At the PBEsol level, α-Sn shows a density of 5.660 g/cm³, a mean distance to the nearest neighbour of 2.828 Å, a lattice constant a of 6.531 Å and a mean distance from the Sn site to its 4 nearest neighbours of 2.828 Å. In experiments on it, the density is 5.765 g/cm³ (gray tin) and a = 6.47 Å (α).
At the SevenNet-0 (machine-learned potential) level, wurtzite InN (P63mc) shows a volume of 16.1 Å³ per atom. As measured, InN (P63mc) has a volume of 15.39 Å³/atom (diffraction).
According to PBE0, InGaO3 (R3c) (+1.6% biaxial strain in the (0001) plane) has a calculated band gap of 3.87 eV. In experiments on unstrained InGaO3 (β-Ga2O3 type, C2/m), the band gap is 3.3 eV (approximate).
At the PBEsol level, ordered AlP₀.₅As₀.₅ (#160) ((0001) in-plane biaxial strain of +1.2%) shows an energy relative to the unstrained cell of 3.200 meV/atom and a mean in-plane stress, positive in tension of 1.993 GPa.
At the PBEsol level, Ge5Si9 (R3m) shows a formation energy of 0.02 eV per atom.
According to PET-OMAD-S (machine-learned potential), B2 CoAl (Pm-3m) has a bulk modulus of 180 GPa. In experiments on it, the bulk modulus is 162 GPa.
At the PET-OMat-S (machine-learned potential) level, Ta3Si4C5Ge2 (Cm) shows a volume of 13.8 Å³ per atom.
According to PET-OMat-S (machine-learned potential), Zr₂Nb₄C₃ (#164) has a formation energy of -0.53 eV per atom.
At the PBE level, ordered ZnSe₀.₂₅Te₀.₇₅ (#115) shows a volume of 28.3 Å³ per atom.
According to PBEsol, Pt₂AgCu₅ (#65) ((010) in-plane biaxial strain of -1.5%) has a longest distance from Ag to its first shell of neighbours of 2.747 Å and a strain normal to the (010) plane of 2.188 %.
According to PBE, PtNi₃ (#12) (uniaxial strain ∥ [010]: +2%, transverse dimensions constant) has a mean distance to the nearest neighbour of 2.497 Å, a shortest distance from Ni to its first shell of neighbours of 2.453 Å and a longest distance from Ni to its first shell of neighbours of 2.813 Å.
According to PBEsol, HfZr2TiO8 (I-4) (+3% biaxial strain in the (001) plane, other dimensions held) has an energy relative to the unstrained cell of 32.08 meV/atom and a mean in-plane stress, positive in tension of 15.19 GPa.
According to PBEsol, Ca₂AgSn (#38) ((100) in-plane biaxial strain of +2.4%) has a longest distance from Sn to its first shell of neighbours of 3.355 Å and a strain normal to the (100) plane of -1.341 %.
At the PBE level, ordered Mg₅Al₁.₅In₀.₅ (#8) shows a volume of 22.0 Å³ per atom.
According to PBE, delta-MoN (#186) has a lattice constant a of 5.753 Å, a lattice constant c of 5.661 Å, a density of 9.002 g/cm³, a mean distance to the nearest neighbour of 2.148 Å, a shortest distance from Mo to its first shell of neighbours of 2.133 Å and a longest distance from Mo to its first shell of neighbours of 2.229 Å. Experiment gives it a = 5.725, c = 5.608 Å (hexagonal, N superlattice). Experiment gives MoN (hexagonal) a density of 9.18 g/cm³ (theoretical (full) density).
According to PBE, a sheet of CoMoS₂Se₂ (uniaxially strained in-plane by +3%, normal to a shortest lattice vector) has a transverse strain in the plane of -1.179 %.
At the PBE+D3(BJ) level, LuTaCl₈ (#3) (remark: doubtful) shows an electron effective mass of 2.35 electron masses.
At the r²SCAN level, AgAlS₂ (#156) (under uniaxial strain of +1% in the [1-100] direction) (remark: doubtful) shows a hole mass (harmonic mean over directions) of 0.741 m_e.
At the r²SCAN level, In2AlP2As (P3m1) (at 6 GPa) shows a change in volume of -7.014 %.
At the PBEsol level, ordered In₀.₇₅Ga₀.₁₂₅Al₀.₁₂₅N (#156) (under uniaxial strain of -1.5% in the [0001] direction) shows an electron effective mass of 0.05 electron masses.
According to MACE-MPA-0 (machine-learned potential), AgInCr₄Se₈ (#216) (-2.25% (111) biaxial strain, out-of-plane dimension fixed) has an energy relative to the unstrained cell of 11.15 meV/atom and a mean in-plane stress, positive in tension of -3.664 GPa.
According to MACE-MPA-0+D3(BJ) (machine-learned potential), wurtzite CdSe (P63mc) (-1.5% uniaxial strain along [11-20]) has an energy relative to the unstrained cell of 0.673 meV/atom and a uniaxial stress, positive in tension of -0.500 GPa.
According to PET-OMat-S (machine-learned potential), RuNiAl₂ (#123) (under uniaxial strain of -0.5% in the [100] direction) has an energy relative to the unstrained cell of 0.210 meV/atom and a uniaxial stress, positive in tension of -1.011 GPa.
At the optB88-vdW level, ZrGeSiO₆ (#3) (remark: doubtful) shows a hole mass (harmonic mean over directions) of 2.704 m_e.